According to DFT (PBEsol), FeNiTe2 (No. 164) (biaxial ε∥ = -4.5%, (10-10) plane) has a V/N of 16.3 Å^3/atom.
According to MACE-MPA-0 (machine-learned potential), Mg2CdZnO4 (Pm) (+0.8% biaxial strain in the (001) plane) has a V/N of 13.4 Å^3/atom.
According to DFT (PBEsol), WMoO6 (No. 74) (biaxial ε∥ = +3%, (001) plane) has a V/N of 14.5 Å^3/atom.
Experiment gives RuSn2 (I4/mcm) at ambient pressure a volume of 19.37 Å³/atom (diffraction). At the r2SCAN meta-GGA level, RuSn2 (No. 140) (at a pressure of 15 GPa) shows a V/N of 17.9 Å^3/atom.
According to DFT-LDA, In2NiSn (Fm-3m) has a V/N of 20.1 Å^3/atom.
According to DFT (PBE), Ti3MoSi3Ge (No. 6) has a V/N of 15.0 Å^3/atom.
According to MACE-MPA-0 (machine-learned potential), Ti2Si3C5 (No. 156) (at a pressure of 2 GPa) has a V/N of 11.5 Å^3/atom.
At the DFT (PBE) level, Cd3AsBi (No. 67) shows a V/N of 29.8 Å^3/atom.